Relaxed structures from a DFT study of interstitial Cr in Ta3N5 (Cmcm)

They can include metastable forms and reference structures, such as a clean host or a free molecule. Learned potentials proposed many of the starting structures, and made any amorphous part.

A periodic cell (CrN50Ta30, charge +5, net moment 1 μB), relaxed in DD-RSH-CAM with forces of up to 0.16 eV/Å left:
81
Lattice="0 -10.2616 0 0 0 10.2984 -9.6807 -5.1308 0" pbc="T T T"
Cr -5.81 -10.219 0.209
Ta -9.641 -6.512 0.627
Ta -5.805 -6.534 0.647
Ta -1.969 -6.509 0.634
Ta -7.865 -11.852 0.708
Ta -3.745 -11.852 0.7
N -7.738 -7.275 0.696
N -3.881 -7.266 0.692
N -5.806 -12.183 0.772
N -0.076 -7.112 0.781
N -1.857 -1.99 0.788
N -9.65 -14.928 1.206
N -1.976 -4.665 1.21
N -5.812 -4.65 1.203
N -7.381 -9.887 1.294
N -4.229 -9.885 1.288
N -7.768 -12.736 2.569
Ta -0.067 -8.305 2.614
Ta -7.731 -8.246 2.621
Ta -3.897 -8.248 2.617
N -9.645 -7.591 2.585
N -1.976 -7.605 2.575
N -5.811 -7.471 2.567
Ta -1.881 -3.169 2.617
Ta -5.812 -3.147 2.6
N -3.85 -2.466 2.569
N -7.747 -9.787 3.907
N -3.864 -9.787 3.905
N -0.001 -9.783 3.945
N -1.923 -4.654 3.945
N -5.798 -4.635 3.942
N -5.811 -12.233 4.361
N -7.739 -7.117 4.38
N -3.879 -7.118 4.381
N -0.003 -7.113 4.373
N -1.938 -1.984 4.376
Ta -5.807 -6.487 4.526
Ta -1.928 -6.503 4.54
Ta -0.008 -1.374 4.535
Ta -7.749 -11.648 4.552
Ta -3.869 -11.648 4.551
Ta -7.741 -8.864 5.727
Ta -3.868 -8.864 5.726
Ta -9.67 -13.999 5.765
Ta -5.807 -3.731 5.762
Ta -1.944 -3.736 5.766
N -7.729 -13.363 5.934
N -5.803 -8.266 5.919
N -1.925 -8.269 5.928
N -3.883 -3.102 5.936
N -0.002 -3.136 5.926
N -7.745 -10.707 6.378
N -3.872 -10.707 6.378
N -5.815 -5.587 6.366
N -1.914 -5.589 6.358
N -0.034 -0.458 6.36
N -5.805 -12.951 7.748
N -9.621 -12.883 7.73
Ta -7.693 -12.197 7.716
Ta -3.906 -12.199 7.714
N -7.752 -7.778 7.703
N -3.858 -7.773 7.704
Ta -5.803 -7.063 7.667
Ta -1.822 -7.082 7.68
N -1.988 -2.632 7.725
Ta -0.101 -1.955 7.675
N -9.633 -5.628 9.088
N -5.808 -5.631 9.092
N -1.968 -5.628 9.088
N -7.51 -10.674 9.235
N -4.103 -10.676 9.231
Ta -7.84 -8.729 9.429
Ta -3.785 -8.731 9.427
N -1.877 -8.313 9.491
N -0.059 -3.177 9.485
N -7.74 -13.358 9.584
N -5.807 -8.365 9.555
N -3.872 -3.095 9.581
Ta -9.67 -14.062 9.66
Ta -5.814 -3.782 9.668
Ta -1.952 -3.801 9.665

A periodic cell (CrN50Ta30, charge +4, net moment 2 μB), relaxed in DD-RSH-CAM with forces of up to 0.29 eV/Å left:
81
Lattice="0 -10.2616 0 0 0 10.2984 -9.6807 -5.1308 0" pbc="T T T"
Ta -7.751 -11.642 0.607
Ta -3.865 -11.634 0.597
Ta -5.775 -6.516 0.611
Ta -1.957 -6.503 0.605
Ta -0.043 -1.386 0.616
N -5.822 -12.263 0.739
N -0.009 -7.138 0.742
N -3.873 -7.095 0.768
N -1.956 -1.956 0.769
N -7.75 -9.743 1.13
N -7.752 -6.829 1.073
N -3.867 -9.784 1.192
N -1.965 -4.651 1.19
N -9.403 -14.917 1.296
N -6.089 -4.651 1.285
Ta -5.815 -13.299 2.546
Ta -0.027 -8.165 2.549
N -7.759 -12.555 2.559
Ta -7.773 -8.354 2.557
Ta -3.896 -8.286 2.56
N -5.79 -7.652 2.572
N -1.934 -7.558 2.563
Ta -1.957 -3.155 2.56
N -3.902 -2.454 2.563
N -0.041 -2.541 2.569
Cr -7.752 -5.313 2.684
N -9.292 -14.934 3.84
N -6.226 -4.672 3.834
N -3.869 -9.786 3.94
N -1.947 -4.654 3.944
N -7.735 -9.752 3.996
N -7.756 -6.855 4.099
N -5.826 -12.3 4.392
N -0.005 -7.168 4.385
N -3.867 -7.086 4.357
N -1.964 -1.952 4.358
Ta -7.753 -11.658 4.523
Ta -3.878 -11.641 4.527
Ta -5.768 -6.548 4.547
Ta -1.949 -6.513 4.523
Ta -0.061 -1.416 4.548
Ta -9.68 -13.993 5.8
Ta -7.755 -8.966 5.834
Ta -3.881 -8.907 5.757
N -9.641 -8.218 5.841
N -5.857 -8.214 5.845
Ta -1.941 -3.777 5.763
Ta -5.822 -3.729 5.804
N -7.749 -13.364 5.915
N -1.947 -8.294 5.896
N -3.87 -3.167 5.898
N -5.702 -5.592 6.328
N -0.114 -0.462 6.329
N -7.77 -10.75 6.403
N -3.932 -10.746 6.364
N -1.9 -5.614 6.367
N -5.809 -13.028 7.703
Ta -7.742 -12.306 7.716
Ta -3.838 -12.273 7.718
N -0.005 -7.903 7.71
N -7.747 -7.787 7.712
N -3.903 -7.82 7.714
Ta -5.798 -7.08 7.723
Ta -1.965 -7.14 7.715
N -1.907 -2.685 7.715
Ta 0 -1.95 7.727
N -7.753 -10.749 9.027
N -3.913 -10.743 9.059
N -5.749 -5.591 9.102
N -1.902 -5.612 9.06
N -0.067 -0.462 9.106
N -7.749 -13.367 9.523
N -1.947 -8.292 9.532
N -3.872 -3.162 9.529
Ta -7.751 -8.955 9.572
N -9.641 -8.222 9.582
N -5.858 -8.219 9.579
Ta -3.889 -8.896 9.671
Ta -0.007 -8.862 9.652
Ta -1.934 -3.767 9.666
Ta -5.821 -3.732 9.655

A periodic cell (CrN50Ta30, charge +3, net moment 3 μB), relaxed in DD-RSH-CAM with forces of up to 0.19 eV/Å left:
81
Lattice="0 -10.2616 0 0 0 10.2984 -9.6807 -5.1308 0" pbc="T T T"
Ta -7.728 -11.633 0.611
Ta -3.878 -11.631 0.616
Ta -5.805 -6.489 0.622
Ta -1.931 -6.48 0.613
Ta 0 -1.352 0.613
N -7.74 -7.123 0.748
N -1.94 -1.96 0.747
N -9.677 -12.22 0.754
N -5.808 -12.245 0.766
N -3.876 -7.122 0.751
N -9.671 -14.896 1.219
N -7.818 -9.782 1.179
N -3.801 -9.78 1.179
N -5.813 -4.644 1.218
N -1.953 -4.634 1.218
Ta -7.767 -8.282 2.548
Ta -3.872 -8.282 2.546
Ta -5.819 -3.103 2.546
N -7.744 -12.639 2.562
Ta -0.025 -8.243 2.557
N -9.677 -7.561 2.575
N -5.812 -7.597 2.554
N -1.948 -7.563 2.58
Ta -1.928 -3.113 2.559
N -3.877 -2.37 2.559
N -9.638 -14.911 3.919
N -7.833 -9.803 3.929
N -3.779 -9.802 3.93
N -5.79 -4.655 3.881
N -1.964 -4.647 3.916
N -5.809 -12.307 4.371
N -9.679 -12.23 4.391
N -7.711 -7.168 4.42
N -3.908 -7.167 4.425
Ta -5.804 -6.442 4.443
N -1.939 -1.973 4.392
Ta -7.733 -11.664 4.491
Ta -3.877 -11.66 4.492
Ta -1.93 -6.491 4.516
Ta 0 -1.362 4.522
Ta -7.785 -8.864 5.707
Ta -3.823 -8.861 5.71
Ta -0.002 -8.891 5.748
Ta -5.803 -3.75 5.765
Ta -1.924 -3.762 5.754
N -7.739 -13.397 5.906
N -1.922 -8.304 5.925
N 0 -3.173 5.93
N -3.863 -3.135 5.913
N -5.805 -8.559 6.177
N -5.818 -5.656 6.289
N -1.933 -5.614 6.345
N -0.011 -0.48 6.345
N -7.444 -10.745 6.394
N -4.171 -10.745 6.391
Cr -5.802 -10.172 7.49
N -5.8 -13.021 7.703
N -9.677 -12.933 7.721
Ta -7.758 -12.347 7.72
N -7.745 -7.771 7.729
N -3.858 -7.769 7.726
Ta -9.653 -7.115 7.727
Ta -5.792 -7.056 7.745
Ta -1.93 -7.116 7.726
N -1.922 -2.69 7.723
Ta -3.833 -2.089 7.722
N -7.438 -10.707 8.992
N -4.174 -10.705 8.984
N -5.798 -5.58 9.089
N -1.917 -5.598 9.085
N 0 -0.466 9.084
N -7.742 -13.373 9.533
N -9.676 -8.28 9.525
N -5.804 -8.271 9.498
N -1.931 -8.286 9.525
N -3.866 -3.108 9.531
Ta -0.017 -8.877 9.683
Ta -7.747 -8.843 9.671
Ta -3.868 -8.847 9.669
Ta -5.808 -3.736 9.69
Ta -1.916 -3.745 9.678

A periodic cell (CrN50Ta30, charge +2, net moment 4 μB), relaxed in DD-RSH-CAM with forces of up to 0.12 eV/Å left:
81
Lattice="0 -10.2616 0 0 0 10.2984 -9.6807 -5.1308 0" pbc="T T T"
Ta -7.743 -11.63 0.6
Ta -3.854 -11.626 0.601
Ta -5.807 -6.524 0.584
Ta -1.954 -6.496 0.605
Ta 0.001 -1.395 0.588
N -5.805 -12.247 0.757
N -7.746 -7.108 0.768
N -3.882 -7.098 0.762
N -0.01 -7.117 0.763
N -1.933 -1.961 0.763
N -7.748 -9.783 1.197
N -3.871 -9.777 1.205
N -1.949 -4.644 1.204
N -9.429 -14.919 1.253
N -6.061 -4.656 1.252
Ta -5.794 -13.288 2.566
N -7.749 -12.626 2.567
Ta -7.757 -8.307 2.567
Ta -3.903 -8.255 2.566
Ta -0.037 -8.156 2.565
N -9.675 -7.58 2.567
N -5.825 -7.579 2.567
N -1.959 -7.562 2.566
Cr -7.755 -5.075 2.567
Ta -1.935 -3.122 2.566
N -3.862 -2.443 2.566
N -9.421 -14.919 3.885
N -7.74 -9.785 3.942
N -3.864 -9.777 3.932
N -6.064 -4.656 3.884
N -1.941 -4.645 3.932
N -5.805 -12.248 4.375
N -7.747 -7.11 4.368
N -3.883 -7.097 4.369
N -0.012 -7.119 4.369
N -1.934 -1.963 4.369
Ta -7.746 -11.632 4.538
Ta -3.856 -11.627 4.535
Ta -1.957 -6.496 4.533
Ta -0.001 -1.395 4.549
Ta -5.809 -6.524 4.552
Ta -9.668 -14.008 5.771
Ta -7.744 -8.883 5.774
Ta -3.863 -8.892 5.762
Ta -1.943 -3.761 5.762
Ta -5.821 -3.743 5.769
N -7.742 -13.384 5.919
N -9.678 -8.259 5.905
N -5.803 -8.259 5.907
N -1.923 -8.282 5.895
N -3.877 -3.155 5.899
N -5.741 -5.596 6.348
N -0.072 -0.466 6.347
N -7.751 -10.727 6.368
N -3.882 -10.741 6.363
N -1.927 -5.61 6.364
N -9.671 -12.996 7.718
N -5.809 -12.988 7.718
Ta -7.73 -12.263 7.718
Ta -3.853 -12.27 7.717
N -7.739 -7.789 7.718
N -3.858 -7.823 7.718
Ta -5.779 -7.121 7.717
Ta -1.93 -7.138 7.717
N -1.937 -2.692 7.717
Ta -0.002 -1.991 7.718
N -7.742 -10.728 9.064
N -3.876 -10.741 9.068
N -5.742 -5.596 9.084
N -1.921 -5.61 9.068
N -0.062 -0.466 9.084
N -7.743 -13.383 9.519
N -9.678 -8.259 9.529
N -5.805 -8.259 9.529
N -1.926 -8.283 9.541
N -3.877 -3.154 9.537
Ta -9.673 -14.005 9.657
Ta -7.746 -8.884 9.658
Ta -3.866 -8.892 9.669
Ta -1.945 -3.761 9.668
Ta -5.822 -3.742 9.66

A periodic cell (CrN50Ta30, charge +1, net moment 3 μB), relaxed in DD-RSH-CAM with forces of up to 0.12 eV/Å left:
81
Lattice="0 -10.2616 0 0 0 10.2984 -9.6807 -5.1308 0" pbc="T T T"
Ta -7.787 -11.654 0.573
Ta -3.83 -11.658 0.566
Ta -5.809 -6.509 0.615
Ta -1.927 -6.481 0.619
Ta -0.013 -1.341 0.613
N -0.025 -7.129 0.748
N -1.912 -2.001 0.749
N -7.763 -7.077 0.778
N -3.867 -7.076 0.773
N -5.804 -11.955 0.872
N -7.844 -9.775 1.227
N -3.784 -9.781 1.225
N -0.018 -9.763 1.213
N -5.807 -4.6 1.164
N -1.926 -4.638 1.211
Cr -5.815 -9.936 1.608
N -5.814 -7.885 2.429
N -7.751 -12.707 2.569
Ta -7.816 -8.2 2.582
Ta -3.814 -8.209 2.576
Ta -0.005 -8.24 2.564
N -1.892 -7.491 2.586
Ta -5.818 -3.123 2.601
Ta -1.948 -3.116 2.565
N -3.872 -2.443 2.573
N -0.058 -2.37 2.59
N -7.745 -9.774 3.926
N -3.855 -9.776 3.926
N -0.008 -9.764 3.936
N -5.809 -4.659 3.92
N -1.922 -4.634 3.935
N -5.814 -12.256 4.384
N -7.734 -7.084 4.359
N -3.89 -7.086 4.358
N -0.001 -7.095 4.393
N -1.944 -1.967 4.397
Ta -7.765 -11.631 4.523
Ta -3.854 -11.636 4.52
Ta -1.93 -6.479 4.527
Ta -0.011 -1.351 4.522
Ta -5.808 -6.48 4.615
Ta -7.751 -8.893 5.747
Ta -3.865 -8.892 5.743
Ta -0.006 -8.877 5.759
Ta -5.809 -3.716 5.757
Ta -1.929 -3.748 5.76
N -7.743 -13.401 5.911
N -9.669 -8.267 5.908
N -5.805 -8.279 5.927
N -1.942 -8.266 5.914
N -3.868 -3.142 5.908
N -7.746 -10.733 6.356
N -3.88 -10.732 6.354
N -5.808 -5.611 6.365
N -1.937 -5.595 6.371
N -0.011 -0.461 6.367
N -5.804 -12.961 7.704
N -9.673 -12.931 7.725
Ta -7.735 -12.251 7.708
Ta -3.854 -12.254 7.702
N -7.742 -7.828 7.737
N -3.868 -7.827 7.741
Ta -5.798 -7.173 7.726
Ta -9.678 -7.116 7.709
Ta -1.914 -7.117 7.714
N -1.933 -2.667 7.716
N -7.758 -10.719 9.057
N -3.848 -10.721 9.053
N -9.663 -5.597 9.072
N -5.813 -5.622 9.062
N -1.934 -5.599 9.075
N -7.723 -13.393 9.534
N -1.925 -8.278 9.523
N -3.887 -3.134 9.529
N -0.009 -3.141 9.518
Ta -7.799 -8.867 9.642
Ta -3.827 -8.871 9.632
N -5.808 -8.281 9.572
Ta -5.812 -3.801 9.619
Ta -9.679 -14.008 9.67
Ta -1.943 -3.749 9.673

A periodic cell (CrN50Ta30, charge -1, net moment 1 μB), relaxed in DD-RSH-CAM with forces of up to 0.10 eV/Å left:
81
Lattice="0 -10.2616 0 0 0 10.2984 -9.6807 -5.1308 0" pbc="T T T"
Ta -7.792 -11.637 0.573
Ta -3.817 -11.646 0.567
Ta -5.804 -6.482 0.592
Ta -1.933 -6.481 0.618
Ta -0.001 -1.35 0.609
N -5.806 -11.912 0.847
N -7.755 -7.083 0.772
N -3.867 -7.073 0.763
N -0.027 -7.125 0.754
N -1.91 -1.997 0.763
N -7.881 -9.775 1.231
N -3.752 -9.779 1.223
N -0.005 -9.766 1.214
N -1.943 -4.636 1.219
N -5.818 -4.622 1.267
Cr -5.814 -9.868 1.457
N -5.811 -7.925 2.435
N -7.757 -12.695 2.564
Ta -7.803 -8.216 2.579
Ta -3.826 -8.222 2.571
Ta -0.003 -8.236 2.563
N -1.894 -7.494 2.582
Ta -5.818 -3.091 2.564
Ta -1.947 -3.107 2.577
N -3.87 -2.428 2.57
N -0.054 -2.371 2.592
N -7.756 -9.779 3.932
N -3.852 -9.779 3.93
N -0.006 -9.766 3.935
N -5.808 -4.652 3.928
N -1.929 -4.637 3.935
N -9.679 -12.229 4.392
N -5.815 -12.234 4.4
N -7.731 -7.081 4.362
N -3.884 -7.085 4.357
N -1.946 -1.968 4.399
Ta -7.75 -11.63 4.539
Ta -3.865 -11.631 4.532
Ta -1.927 -6.487 4.528
Ta -0.007 -1.355 4.52
Ta -5.806 -6.468 4.593
Ta -7.735 -8.882 5.744
Ta -3.882 -8.886 5.745
Ta -0.019 -8.881 5.768
Ta -5.813 -3.737 5.755
Ta -1.924 -3.746 5.769
N -7.747 -13.408 5.912
N -9.673 -8.267 5.897
N -5.803 -8.292 5.911
N -1.939 -8.264 5.902
N -3.874 -3.147 5.907
N -7.739 -10.731 6.362
N -3.873 -10.733 6.36
N -5.805 -5.621 6.368
N -1.93 -5.597 6.37
N -0.016 -0.468 6.369
N -9.67 -12.955 7.721
N -5.808 -12.927 7.699
Ta -7.72 -12.264 7.711
Ta -3.868 -12.271 7.704
N -7.749 -7.825 7.72
N -3.859 -7.827 7.731
Ta -1.916 -7.123 7.726
N -1.942 -2.693 7.709
Ta 0.001 -2.004 7.714
Ta -5.803 -7.165 7.768
N -3.825 -10.728 9.048
N -5.807 -5.612 9.037
N -7.777 -10.723 9.054
N -9.671 -5.601 9.071
N -1.923 -5.597 9.073
N -7.723 -13.401 9.542
N -1.91 -8.266 9.537
N -3.894 -3.14 9.533
N -0.026 -3.125 9.527
Ta -7.786 -8.859 9.61
Ta -3.849 -8.868 9.6
N -5.805 -8.371 9.611
Ta -0.006 -8.877 9.67
Ta -5.81 -3.792 9.702
Ta -1.934 -3.739 9.688

A periodic cell (CrN50Ta30, charge -2), relaxed in DD-RSH-CAM with forces of up to 0.13 eV/Å left:
81
Lattice="0 -10.2616 0 0 0 10.2984 -9.6807 -5.1308 0" pbc="T T T"
Ta -7.773 -11.638 0.624
Ta -3.835 -11.643 0.622
Ta -5.809 -6.618 0.621
Ta -9.67 -6.535 0.619
Ta -1.941 -6.537 0.626
N -7.763 -7.117 0.691
N -3.859 -7.116 0.691
N -5.807 -11.795 0.798
N -0.03 -7.152 0.775
N -1.902 -2.026 0.775
Cr -5.814 -9.72 0.932
N -7.882 -9.767 1.196
N -3.75 -9.774 1.2
N -0.011 -9.806 1.216
N -1.94 -4.678 1.218
N -5.805 -4.556 1.188
N -7.74 -12.724 2.54
Ta -7.58 -8.227 2.522
Ta -4.04 -8.223 2.516
N -3.878 -2.449 2.541
Ta -0.048 -8.266 2.56
N -9.656 -7.573 2.582
N -1.967 -7.586 2.573
N -5.809 -7.045 2.642
Ta -5.819 -3.176 2.609
Ta -1.907 -3.133 2.56
N -7.668 -9.78 3.914
N -3.935 -9.781 3.915
N 0 -9.807 3.922
N -1.928 -4.677 3.92
N -5.808 -4.594 3.974
N -9.68 -12.255 4.355
N -5.81 -12.191 4.389
N -7.738 -7.132 4.408
N -3.876 -7.133 4.403
N -1.942 -2 4.361
Ta -7.728 -11.634 4.517
Ta -3.887 -11.635 4.513
Ta -9.677 -6.543 4.489
Ta -1.937 -6.537 4.505
Ta -5.805 -6.539 4.574
Ta -7.745 -8.895 5.726
Ta -3.869 -8.899 5.721
Ta -1.944 -3.789 5.749
Ta -9.675 -14.056 5.753
Ta -5.809 -3.799 5.795
N -7.742 -13.43 5.902
N -5.802 -8.282 5.941
N -1.927 -8.306 5.905
N -3.869 -3.168 5.9
N -0.001 -3.173 5.899
N -7.762 -10.752 6.345
N -3.856 -10.753 6.345
N -5.809 -5.602 6.44
N -1.933 -5.633 6.356
N -0.013 -0.502 6.357
N -9.664 -12.996 7.709
N -5.802 -12.916 7.725
Ta -7.737 -12.278 7.713
Ta -3.851 -12.278 7.71
N -7.762 -7.822 7.723
N -3.848 -7.817 7.736
Ta -1.901 -7.155 7.726
N -1.943 -2.739 7.706
Ta -0.01 -2.022 7.717
Ta -5.796 -7.181 7.778
N -7.882 -10.77 9.029
N -3.728 -10.769 9.026
N -5.811 -5.641 9.038
N -9.673 -5.626 9.07
N -1.924 -5.629 9.072
N -1.884 -8.292 9.522
N -0.052 -3.153 9.518
N -7.714 -13.417 9.56
Ta -7.799 -8.929 9.604
Ta -3.832 -8.931 9.606
N -5.81 -8.499 9.587
Ta -5.811 -3.852 9.635
N -3.896 -3.153 9.558
Ta -9.669 -14.043 9.69
Ta -1.954 -3.783 9.69

A periodic cell (CrN50Ta30, charge -2), relaxed in DD-RSH-CAM with forces of up to 0.13 eV/Å left:
81
Lattice="0 -10.2616 0 0 0 10.2984 -9.6807 -5.1308 0" pbc="T T T"
Ta -7.793 -11.673 0.602
Ta -3.807 -11.678 0.601
Ta -9.662 -6.526 0.62
Ta -1.95 -6.534 0.628
N -7.762 -7.129 0.694
N -3.86 -7.121 0.685
Ta -5.808 -6.569 0.658
N -5.802 -11.933 0.841
N -0.031 -7.156 0.769
N -1.896 -2.03 0.772
Cr -5.815 -9.804 0.998
N -7.849 -9.788 1.187
N -3.78 -9.784 1.177
N -0.008 -9.802 1.214
N -1.954 -4.678 1.217
N -5.805 -4.575 1.192
N -7.751 -12.726 2.549
Ta -3.962 -8.198 2.55
Ta -0.036 -8.263 2.564
Ta -7.664 -8.204 2.566
N -9.668 -7.554 2.588
N -1.947 -7.568 2.584
N -5.81 -7.133 2.614
Ta -5.82 -3.143 2.603
Ta -1.92 -3.135 2.568
N -3.863 -2.452 2.551
N -7.685 -9.775 3.913
N -3.929 -9.778 3.907
N 0 -9.801 3.925
N -1.93 -4.671 3.923
N -5.797 -4.615 3.957
N -9.677 -12.251 4.368
N -5.81 -12.21 4.382
N -7.745 -7.12 4.426
N -3.865 -7.122 4.411
N -1.942 -1.996 4.373
Ta -7.734 -11.629 4.514
Ta -3.875 -11.631 4.517
Ta -1.928 -6.526 4.516
Ta -0.002 -1.4 4.498
Ta -5.806 -6.541 4.569
Ta -7.748 -8.892 5.737
Ta -3.868 -8.896 5.718
Ta -9.678 -14.046 5.755
Ta -5.813 -3.792 5.775
Ta -1.942 -3.777 5.752
N -7.74 -13.427 5.896
N -5.802 -8.278 5.921
N -1.925 -8.303 5.9
N -3.876 -3.167 5.896
N -0.006 -3.17 5.896
N -7.758 -10.753 6.344
N -3.852 -10.751 6.343
N -5.814 -5.608 6.433
N -1.923 -5.626 6.361
N -0.022 -0.496 6.363
N -9.66 -12.983 7.706
N -5.805 -12.939 7.713
Ta -7.729 -12.278 7.703
Ta -3.859 -12.285 7.694
N -7.755 -7.833 7.71
N -3.859 -7.82 7.715
Ta -1.904 -7.151 7.714
N -1.948 -2.728 7.702
Ta -0.008 -2.022 7.707
Ta -5.799 -7.16 7.759
N -7.801 -10.758 9.035
N -3.803 -10.762 9.029
N -5.807 -5.621 9.049
N -9.663 -5.632 9.073
N -1.929 -5.633 9.072
N -7.726 -13.418 9.542
N -1.884 -8.298 9.513
N -3.89 -3.153 9.54
N -0.054 -3.163 9.512
Ta -7.831 -8.895 9.58
Ta -3.808 -8.903 9.561
Ta -5.811 -3.83 9.65
Ta -9.671 -14.046 9.683
N -5.807 -8.415 9.657
Ta -1.955 -3.785 9.684

A periodic cell (CrN50Ta30), relaxed in DD-RSH-CAM with forces of up to 0.22 eV/Å left:
81
Lattice="0 -10.2616 0 0 0 10.2984 -9.6807 -5.1308 0" pbc="T T T"
Ta -7.759 -11.623 0.611
Ta -3.852 -11.633 0.603
Ta -5.808 -6.544 0.634
Ta -1.922 -6.49 0.619
Ta -0.012 -1.354 0.607
N -5.806 -11.84 0.841
N -7.765 -7.069 0.769
N -3.86 -7.065 0.761
N -0.015 -7.127 0.766
N -1.917 -1.995 0.773
Cr -5.808 -9.591 1.121
N -7.918 -9.763 1.23
N -3.703 -9.77 1.223
N -0.025 -9.769 1.22
N -5.808 -4.584 1.168
N -1.925 -4.639 1.221
N -5.813 -7.824 2.441
N -7.735 -12.708 2.558
Ta -7.785 -8.243 2.568
Ta -3.844 -8.249 2.557
Ta -0.012 -8.244 2.562
N -1.902 -7.513 2.586
Ta -5.818 -3.151 2.601
Ta -1.939 -3.111 2.567
N -3.887 -2.438 2.562
N -0.041 -2.386 2.599
N -7.734 -9.787 3.94
N -3.868 -9.787 3.937
N -0.001 -9.773 3.937
N -5.813 -4.659 3.92
N -1.926 -4.643 3.936
N -5.813 -12.273 4.406
N -9.678 -12.233 4.389
N -7.725 -7.094 4.369
N -3.893 -7.094 4.362
N -1.946 -1.973 4.393
Ta -7.757 -11.642 4.538
Ta -3.862 -11.644 4.531
Ta -1.936 -6.492 4.525
Ta 0 -1.364 4.519
Ta -5.805 -6.484 4.616
Ta -7.749 -8.893 5.747
Ta -3.867 -8.897 5.741
Ta -0.008 -8.891 5.765
Ta -1.933 -3.758 5.765
Ta -5.812 -3.72 5.771
N -7.746 -13.415 5.917
N -9.671 -8.274 5.915
N -5.804 -8.284 5.935
N -1.942 -8.275 5.921
N -3.87 -3.153 5.91
N -7.735 -10.739 6.36
N -3.89 -10.739 6.357
N -5.803 -5.629 6.372
N -1.94 -5.602 6.368
N -0.013 -0.472 6.369
N -5.806 -12.97 7.7
N -9.668 -12.946 7.724
Ta -7.744 -12.259 7.73
Ta -3.851 -12.26 7.722
N -7.742 -7.816 7.742
N -3.87 -7.815 7.747
Ta -5.798 -7.168 7.743
Ta -9.679 -7.129 7.727
Ta -1.918 -7.128 7.734
N -1.943 -2.683 7.719
N -3.808 -10.735 9.045
N -7.808 -10.733 9.053
N -9.669 -5.593 9.077
N -5.814 -5.634 9.055
N -1.929 -5.596 9.078
N -1.904 -8.258 9.53
N -0.033 -3.122 9.526
N -7.712 -13.387 9.561
Ta -7.778 -8.887 9.648
Ta -3.849 -8.893 9.642
N -5.809 -8.359 9.64
Ta -5.812 -3.822 9.608
N -3.897 -3.128 9.556
Ta -0.003 -8.872 9.69
Ta -1.94 -3.747 9.695

A periodic cell (CrN50Ta30, net moment 2 μB), relaxed in DD-RSH-CAM with forces of up to 0.18 eV/Å left:
81
Lattice="0 -10.2616 0 0 0 10.2984 -9.6807 -5.1308 0" pbc="T T T"
Ta -3.821 -11.652 0.562
Ta -7.789 -11.643 0.569
Ta -5.808 -6.506 0.635
Ta -1.93 -6.482 0.617
Ta -0.007 -1.349 0.61
N -7.757 -7.075 0.787
N -3.864 -7.072 0.782
N -0.018 -7.124 0.753
N -1.918 -1.998 0.754
N -5.807 -11.962 0.878
N -7.857 -9.771 1.23
N -3.775 -9.781 1.222
N -0.011 -9.767 1.21
N -5.808 -4.602 1.165
N -1.936 -4.637 1.213
Cr -5.814 -9.922 1.581
N -5.809 -7.883 2.43
Ta -9.679 -13.372 2.562
N -7.752 -12.707 2.571
Ta -7.82 -8.207 2.582
Ta -3.811 -8.217 2.576
N -1.888 -7.499 2.584
Ta -5.816 -3.101 2.607
Ta -1.95 -3.115 2.575
N -3.873 -2.441 2.577
N -0.059 -2.38 2.593
N -7.74 -9.777 3.928
N -3.87 -9.778 3.927
N -0.003 -9.765 3.937
N -5.81 -4.662 3.922
N -1.932 -4.635 3.936
N -5.816 -12.256 4.379
N -9.678 -12.225 4.391
N -7.729 -7.083 4.362
N -3.884 -7.087 4.355
N -1.945 -1.964 4.402
Ta -7.76 -11.629 4.527
Ta -3.851 -11.63 4.521
Ta -1.927 -6.487 4.526
Ta -0.005 -1.355 4.519
Ta -5.805 -6.484 4.614
Ta -7.743 -8.88 5.749
Ta -3.873 -8.884 5.755
Ta -0.018 -8.88 5.765
Ta -5.815 -3.733 5.758
Ta -1.927 -3.745 5.767
N -7.744 -13.4 5.91
N -9.676 -8.268 5.898
N -5.804 -8.28 5.911
N -1.936 -8.263 5.895
N -3.879 -3.143 5.909
N -7.74 -10.73 6.357
N -3.871 -10.732 6.356
N -5.805 -5.615 6.37
N -1.933 -5.596 6.369
N -0.011 -0.468 6.369
N -5.811 -12.964 7.701
N -9.671 -12.941 7.721
Ta -7.74 -12.257 7.703
Ta -3.859 -12.267 7.697
N -7.746 -7.831 7.721
N -3.863 -7.834 7.726
Ta -5.801 -7.177 7.748
Ta -9.676 -7.128 7.71
Ta -1.923 -7.117 7.72
N -1.942 -2.677 7.707
N -7.751 -10.713 9.059
N -3.851 -10.72 9.054
N -9.669 -5.602 9.074
N -5.811 -5.624 9.065
N -1.93 -5.599 9.076
N -7.721 -13.389 9.534
N -1.916 -8.271 9.537
N -3.896 -3.133 9.519
N -0.019 -3.136 9.52
Ta -7.789 -8.855 9.625
Ta -3.839 -8.864 9.614
N -5.804 -8.276 9.579
Ta -5.812 -3.795 9.623
Ta -0.008 -8.875 9.666
Ta -1.934 -3.737 9.684
